HSE06 run on GeS2 (Fdd2), (010) surface, 9.4 Å film finished: surface energy = 0.28 J m⁻²
GW (G0W0@r2SCAN) run on TiGeO4 (Pmmm, #47) finished: computed maximum bandgap in the neighbourhood of the Fermi energy = 3.307 eV, computed energy gap between occupied and unoccupied states = 3.307 eV
HSEsol run on Hf5TaC6 (hafnium tantalum carbide) (C2/m, #12), (010) slab, 9.7 Å film (remark: doubtful) finished: electronic density of states near the Fermi level (within about 0.2 eV) = 0.217 states/eV per atom
PBEsol run on intermetallic FeIr2Rh (I4/mmm, #139), (100) slab, 5.7 Å film finished: net spin moment = 0.78 μB per atom
r2SCAN+D3(BJ) run on TiMo3S7Se (Pm) finished: electronic density of states near the Fermi level (within about 0.4 eV) = 0.292 states/eV per atom
PBEsol run on La4Ni4FeRu3Al8 (I-42m) finished: computed band-gap energy = 0.00 eV
HSE03 run on RbK2I3 (P-3m1), (11-20) surface, 12.6 Å film finished: E_vac − E_CBM = 1.67 eV
MS-PBEl run on intermetallic HfRuCoAl (F-43m, #216), Sn replacing Al (SnAl), 1 in 8 finished: electronic density of states near the Fermi level (within about 0.4 eV) = 0.399 states/eV per atom
PET-OMat-S (machine-learned potential) run on Cs2GeBrCl4I (I4mm, #107) finished: formation energy per atom = -1.43 eV atom⁻¹
PET-MAD-S 1.6 (machine-learned potential) run on intermetallic TiPt (P4/mmm, #123) finished: average volume per atom = 15.3 Å^3/atom; vs observed: TiPt (Pm-3m): volume 16.26 Å³/atom (diffraction)
PBEsol run on intermetallic La2PdAl6 (P-3m1, #164), (10-10) slab, 5.2 Å film finished: surface energy = 1.10 J m⁻²
HSE06 run on Tl2PtCl6 (thallium platinum chloride) (Fm-3m, #225) finished: cell length a = 10.02 angstrom, crystallographic density D_x = 5.397 g/cm^3, average distance from each atom to its closest neighbor = 2.591 angstrom, minimum atomic pair distance r_min = 2.318 angstrom; vs observed: a = 9.78 Å (K2PtCl6 type (J1_1)), density 5.76 g/cm³ (290 K)
HSE06 run on Ti3Mo2Al (P4/mmm) finished: electronic density of states near the Fermi level (within about 0.2 eV) = 0.728 states/eV per atom
r2SCAN run on Co3NiSiGe (Pmn21) finished: electronic density of states near the Fermi level (within about 0.4 eV) = 0.517 states/eV per atom, spin polarization near the Fermi level = -26.70 %, largest local magnetic moment (spin contribution) = 1.169 μ_B
r2SCAN run on Hf2InC MAX phase (P63/mmc), neutral C vacancy, 32-atom cell, from the pure elements finished: formation energy = 3.86 eV
PBEsol run on Zn2SSe (Pm), P substituting for Se (site 2 of 4), 1 in 8 finished: substitution energy = 1.88 eV
r2SCAN run on In3AlP3Sb (Cm), neutral H interstitial, 32-atom cell finished: computed maximum bandgap in the neighbourhood of the Fermi energy = 0.657 eV, computed energy gap between occupied and unoccupied states = 0.000 eV
HSEsol run on ZrTiSnS6, Br substituting for S (site 1 of 2) in a sheet, 1 in 24 finished: E_vac − E_VBM = 6.02 eV
r2SCAN+rVV10 run on CdHgOSe (Pca21, #29), (100) slab, 13.4 Å film (remark: doubtful: it includes the strain energy of another functional's geometry) finished: surface energy = 0.54 J m⁻²
MACE-MPA-0 (machine-learned potential) run on Li2MnZrSe4 (lithium manganese zirconium selenide) (P2/m, #10), neutral Zr vacancy (VZr), 32-atom cell, from the pure elements (remark: not the ground state) finished: formation energy = 4.03 eV
LDA run on LuB2C (Pbam, #55) finished: electronic density of states near the Fermi level (within about 0.4 eV) = 0.189 states/eV per atom
HSE06 run on intermetallic TaNi3 (Pm-3n, #223) finished: electronic density of states near the Fermi level (within about 0.4 eV) = 0.524 states/eV per atom
HSE06 run on TiTa4Mo5 (P4/mmm), (110) surface, 9.0 Å film finished: work function Φ = 4.76 eV
r2SCAN run on NiAs-type NiPo, neutral Po vacancy (VPo), 32-atom cell, Ni-rich finished: formation energy = 1.65 eV
r2SCAN+D3(BJ) run on Zr2VS4Te2 (Cm) finished: average volume per atom = 25.2 Å^3/atom
r2SCAN run on intermetallic MnFe3PdNi (Pm, #6), Co replacing Pd (CoPd), 1 in 6 finished: electronic density of states near the Fermi level (within about 0.4 eV) = 0.664 states/eV per atom, spin polarization near the Fermi level = -60.03 %
r2SCAN run on Ti3InS6 (R-3), Ni substituting for In, 1 in 4 finished: cell length a = 5.963 angstrom, unit-cell edge length c = 19.54 angstrom, avg. dopant–NN distance (6 neighbors) = 2.450 angstrom, relative change in mean atomic volume = -13.75 %
MACE-MPA-0 (machine-learned potential) run on intermetallic Ru4NiAl5 (P4/mmm, #123), (101) slab, 11.7 Å film finished: surface energy = 2.60 J m⁻²
r2SCAN+SOC run on intermetallic NbRh2Zn (I4/mmm, #139), neutral Rh vacancy (VRh), 32-atom cell, from the pure elements (remark: doubtful: it includes the strain energy of another functional's geometry) finished: formation energy = 2.62 eV
HSE06+D3(BJ) run on TaTe2 (P-6m2), sheet, 4 layers finished: computed band-gap energy = 0.00 eV; vs observed: bulk TaTe2 (C2/m): band gap 0 eV (metallic, no gap)
PBEsol run on SnSi5C6 (Pmm2, #25), neutral Sn vacancy (VSn), 48-atom cell finished: total spin magnetic moment of the cell = 2 μ_B, largest local magnetic moment (spin contribution) = 0.444 μ_B
HISS run on Hg2Zn3Se2Te3 (R3m, #160), (11-20) slab, 6.5 Å film finished: computed band-gap energy = 2.18 eV